{"formula": "TiCrCaSrO6", "sg": "P42/n", "xc": "r2SCAN+U", "magnetization M [Bohr magnetons per atom]": 0.20}
{"formula": "Ga2O", "sg": "P4/nmm", "xc": "r²SCAN", "magnetization M [Bohr magnetons per atom]": 0.00}
{"formula": "TiPt3K2Cl12", "sg": "P-1", "xc": "r²SCAN", "ρ_calc [g cm⁻³]": 3.86, "signed distance to the hull of all other phases (positive above) [meV atom⁻¹]": 63, "cohesive energy of the solid [eV per atom]": 3.45}
{"formula": "BeF2", "sg": "I-42d", "xc": "r²SCAN", "volume [Å³ per atom]": 12.5, "observed": "BeF2 (P6222): volume 12.43 Å³/atom (diffraction)"}
{"formula": "L10 ZnNi", "xc": "r2SCAN+rVV10", "ρ_calc [g cm⁻³]": 9.02, "cohesive energy of the solid [eV per atom]": 3.56, "total density of states (TDOS) at EF [per eV per atom]": 0.27}
{"formula": "Rh3CrO6", "sg": "R3", "xc": "HSE06", "volume [Å³ per atom]": 10.2}
{"formula": "MgBa3Te4", "sg": "P2/m", "xc": "r²SCAN", "volume [Å³ per atom]": 42.1}
{"formula": "MnOF", "sg": "Pmmn", "xc": "r2SCAN+rVV10", "volume [Å³ per atom]": 10.8}